First-principles data

compound & space group & system & method & remark & result & expt. \\
\hline
MgSb2Te4 & R-3m, no. 166 & - & r2SCAN+rVV10 & - & E_f -0.37 eV/atom & - \\
TiMnFe4 & F-43m & (100) surface & r2SCAN & - & surface energy σ 2.37 J/m^2 & - \\
Tl2HgSiSe4 & I-42m & - & AFQMC on cohesion (with the RPA's size correction) & - & atomisation energy per atom calculated with AFQMC 3.03 eV/atom; correlation fraction of the cohesive energy (E_coh^corr/E_coh) 51 % & - \\
rhombohedral AlBiO3 & - & - & G0W0@r2SCAN, before the exciton & - & computed G₀W₀ quasiparticle gap (excitonic effects neglected) 4.41 eV & - \\
NaPRb2 & P63/mmc, no. 194 & - & r2SCAN+rVV10 & - & shear modulus μ 11 GPa; elastic modulus 27 GPa & - \\
PtCrSbO6 & P42nm & - & the RPA on the spins' coupling (on r2SCAN+U's orbitals) & too small to rank the orders & E_AFM − E_FM (RPA) -2 meV per magnetic atom & - \\
BPSi2(100) surface & I-42d, no. 122 & - & r2SCAN & - & surface energy σ 1.73 J/m^2 & - \\
LiGaH4 & Cmcm & - & r2SCAN & - & shear modulus μ 12 GPa; elastic modulus 28 GPa & - \\
CaCr2Se4 & P2/m, no. 10 & - & r2SCAN & - & crystal density 4.77 g cm⁻³; energy above the lowest-energy combination of other phases 32 meV atom⁻¹; cohesive energy E_c 3.97 eV/atom & - \\
BaO4SiSr & P21/m, no. 11 & - & r2SCAN+rVV10 & - & magnetic moment 0.00 μB/atom & - \\
RaFeO3 & P4/mbm & - & r2SCAN & - & shear modulus μ 71.2 GPa; elastic modulus 174 GPa & - \\
orthorhombic SiSe2 & Ibam & - & r2SCAN+rVV10 & - & E_f -0.49 eV/atom & formation enthalpy -180 kJ/mol (298 K, thermochemical tables) \\
Sc3Te & Cmcm, no. 63 & - & r2SCAN & - & computed band gap 0.00 eV & - \\
BaGa2Se6Si(110) surface & P1, no. 1 & - & r2SCAN & - & surface energy σ 0.39 J/m^2 & - \\
B3FeTa & Cmcm, no. 63 & - & r2SCAN & - & E_f -0.53 eV/atom & - \\
BaMnS4Sn & Fdd2, no. 43 & - & r2SCAN+rVV10 & - & crystal density 3.85 g cm⁻³; energy above the lowest-energy combination of other phases 7 meV atom⁻¹; cohesive energy E_c 4.35 eV/atom & density 3.81 g/cm³ (orthorhombic, X-ray density) \\